Calculated properties

GGA-PBEsol run on Mg2C3 (Pnnm), +4.5% shear strain between [001] and [010] finished: static dielectric constant = 11
r2SCAN+D3(BJ)-ATM run on KN3 (R-3m), +2.25% shear strain between [1-100] and [11-20] finished: static dielectric constant = 4 [experimental value: unstrained KN3 (I4/mcm): static permittivity = 6.9]
GGA-PBEsol run on magnesium mercury zinc telluride (MgHgZn₂Te₄) (I4̄) (remark: doubtful) finished: static dielectric constant = 13
GGA-PBEsol run on post-perovskite MgGeO3 (Cmcm), -2% biaxial strain in the (010) plane finished: static dielectric constant = 17 [experimental value: unstrained MgGeO3 (Pbca): static permittivity = 6.8 (polycrystal, microwave dielectric measurement)]
GGA-PBEsol run on NaCdAsO₄ (I4̄) finished: static dielectric constant = 6
GGA-PBEsol run on NaLiClI (Cc) finished: static dielectric constant = 5
GGA-PBEsol run on indium gallium aluminum phosphide (InGa₂Al₃P₆) (P3m1) (remark: doubtful) finished: static dielectric constant = 12
GGA-PBEsol run on scandium indium aluminum nitride (ScInAl₂N₄) (P2/m) finished: static dielectric constant = 32
r2SCAN+D3(BJ)-ATM run on Ca₂ThTe₂S₂ (Cmmm) (remark: doubtful) finished: static dielectric constant = 14
GGA-PBEsol run on α-vanadia (Pmmn), under +1.5% shear between [010] and [100] finished: static dielectric constant = 17 [experimental value: unstrained V2O5 (Pmmn): static permittivity = 13.84]
GGA-PBEsol run on RbAuO2 (Cmcm) finished: static dielectric constant = 6
r²SCAN run on thiogallate-type cadmium aluminum selenide finished: static dielectric constant = 8
GGA-PBEsol run on Sr₂ZnO₂I₂ (C2/m) finished: static dielectric constant = 12
GGA-PBEsol run on sodium bismuth selenide (Na₃BiSe₄) (I4̄2m) (remark: doubtful) finished: static dielectric constant = 9
GGA-PBEsol run on Mg2GeO4 (P-3m1) finished: static dielectric constant = 9
r²SCAN run on rubidium magnesium oxide (Rb₂MgO₂) (Ibam) finished: static dielectric constant = 12